Computed values

| Crystal | Symmetry | Case | Functional | Remark | Result | expt. |
|---|---|---|---|---|---|---|
| CdSbP | C2 | ε = +1.5% along [100], all other strain components zero | DFT-PBEsol | - | energy difference ΔE with respect to the unstrained lattice 1.312 meV/atom; uniaxial stress σ (positive in tension) 1.077 GPa | - |
| Zr3RhNi2 | P4/mmm | - | r2SCAN+rVV10 | - | average DOS within approximately ±0.2 eV of the Fermi level 1.001 states/eV per atom | - |
| Pd3Pt | I4/mmm | on the lattice of Rh3Pt | WC | - | average DOS within approximately ±0.2 eV of the Fermi level 1.922 states/eV per atom; average Fermi velocity 2.843 10⁵ m/s | - |
| Mg2HfTiAg8 | Immm | - | DFT-HSE06 | - | average volume per atom 18 Å³/atom | - |
| CuNiSb | P4/nmm | - | DFT-r2SCAN | - | average DOS within approximately ±0.2 eV of the Fermi level 0.580 states/eV per atom; ħω_p (directional average) 5.827 eV; ħω_p,ab 5.882 eV; ħω_p,c 5.714 eV; ρ_0λ averaged over transport directions 8.965 10⁻¹⁶ Ω m²; in-plane ρλ product 8.596 10⁻¹⁶ Ω m² | - |
| ordered CdS0.8Te0.2 | P3m1 | - | DFT-PBEsol | doubtful: two programs disagree under PBEsol | average volume per atom 26 Å³/atom | - |
| cubic double perovskite strontium aluminum niobate | - | - | DFT-HSE06 | - | calculated minimum vertical band gap 4.514 eV | - |
| MnP-type nickel germanide | - | (010) in-plane biaxial strain of -0.8% | mBEEF | - | calculated band-gap energy 0.0 eV | - |
| TaRu3Zn2 | P4/mmm | - | DFT-PBEsol | - | average volume per atom 14 Å³/atom | - |
| CaMoB4 | P6/mmm | - | DFT-PBEsol | - | ΔH_f -0.4 eV per atom | - |
| HgInCl | F-43m | - | SevenNet-l3i5 (machine-learned potential) | - | wavenumber of the lowest-lying optical phonon at the Brillouin zone centre (negative if imaginary) -38.92 cm-1 | - |
| MnIr2 | Cmmm | +3.6% [010] uniaxial strain | PBEsol+DMFT | - | largest local d moment surviving at long times in the paramagnet 2.780 μB; highest instantaneous on-site magnetic moment of the d electrons 3.198 μB | - |
| Ta2WMoP4 | Pmm2 | - | TM | - | average DOS within approximately ±0.2 eV of the Fermi level 0.381 states/eV per atom | - |
| MgHgS2 | R3m | - | DFT-HSE06 | - | calculated band-gap energy 1.7 eV | - |
| LuZrPd2Sb2 | P-3m1 | - | DFT-HSE06 | - | average volume per atom 21 Å³/atom | - |
| HfSn3Zr4C2 | Fmmm | - | mBEEF | - | average volume per atom 19 Å³/atom | - |
| Ga2Te2Se | Cm | - | PET-OMAD-S+D3(BJ) (machine-learned potential) | doubtful: the cell and its end members may not have kept one structure | formation energy referenced to the C2/m phases of Ga2Se3 and Ga2Te3 19.01 meV/atom | - |
| Zr3GaC | Pm-3m | - | r2SCAN+rVV10 | - | average volume per atom 18 Å³/atom | - |
| Pd5Zn | P-62m | - | rSCAN | - | average DOS within approximately ±0.2 eV of the Fermi level 1.338 states/eV per atom | - |
| BaHN | I4mm | - | SevenNet-l3i5 (machine-learned potential) | - | ΔH_f -0.6 eV per atom | BaHN (Fm-3m): formation enthalpy -225 kJ/mol (298 K) |
| MgH2 (magnesium hydride) | Pnma | - | DFT-PBEsol | - | calculated minimum vertical band gap 3.291 eV | - |
| Fe2RuZn3 | P4/mmm | - | DFT-PBEsol | - | ΔH_f 0.1 eV per atom | - |
| LiMgPtBi | F-43m | - | rev-vdW-DF2 | - | calculated band-gap energy 0.0 eV | - |
| ordered PbS0.5Se0.5 | I4_1/amd | at 2 GPa | DFT-HSE06 | - | wavenumber of the lowest-lying optical phonon at the Brillouin zone centre (negative if imaginary) 27.33 cm-1 | - |
| PbMg2CdTeSSe2 | P1 | - | PBEsol+SOC | doubtful: it includes the strain energy of another functional's geometry | ΔH_f -0.7 eV per atom | - |
| Cs2SrCaI2Br4 | I4/mmm | - | DFT-HSE06 | - | calculated band-gap energy 5.1 eV | - |
| Hf2GeN4 | P-3m1 | - | DFT-r2SCAN | - | average volume per atom 14 Å³/atom | - |
| NbNi4 | I4/m | - | DFT-r2SCAN | - | electron-phonon resistivity at 300 K 46 uOhm cm | - |
| 1T-niobium ditelluride | - | -0.5% [1-100] uniaxial strain | HSE06+D3(BJ) | without LO-TO splitting | highest Γ-point phonon frequency 283 cm-1 | unstrained NbTe2 (monoclinic distorted 1T, C2/m): highest zone-centre phonon 254.1 cm⁻¹ (Raman spectroscopy) |
| Zr5In3 | Cmmm | - | HSE12s | - | average DOS within approximately ±0.2 eV of the Fermi level 0.669 states/eV per atom | - |
| Ba2Sr2P2O | I4/mmm | (001) in-plane biaxial strain of +2% | PBEsol+D3(BJ) | without LO-TO splitting | highest Γ-point phonon frequency 332 cm-1 | - |
| C40 vanadium disilicide | - | +2.4% [11-20] uniaxial strain | DFT-PBEsol | - | average volume per atom 13 Å³/atom | unstrained VSi2 (P6422): volume 12.82 Å³/atom (diffraction) |